Heusler Co2MnGa (Fm-3m), under uniaxial strain of +4.5% in the [111] direction by HISS => magnetic moment 2.0 μ_B/atom; vs expt.: unstrained Co2MnGa (L21 full Heusler (Cu2MnAl type), Fm-3m): saturation moment per atom 1.012 μB (magnetometry)
Au2ZnGeTe4 (I-4) by LDA => volume per atom 29 Å3/atom
rhombohedral Bi (R-3m), +3% uniaxial strain along [1-100] by LDA (remark: doubtful: it relaxed to a cell whose proportions differ from the given one's by over 8%) => volume per atom 34 Å3/atom; vs expt.: unstrained Bi (R-3m): volume 34.99 Å³/atom (4 K, diffraction)
SrSi2 (P63mc) by HSE (remark: doubtful: it includes the strain energy of another functional's geometry) => formation energy -0.4 eV atom⁻¹; vs expt.: SrSi2 (I41/amd): formation enthalpy -120.9 kJ/mol (298 K, Knudsen effusion mass spectrometry and weight loss)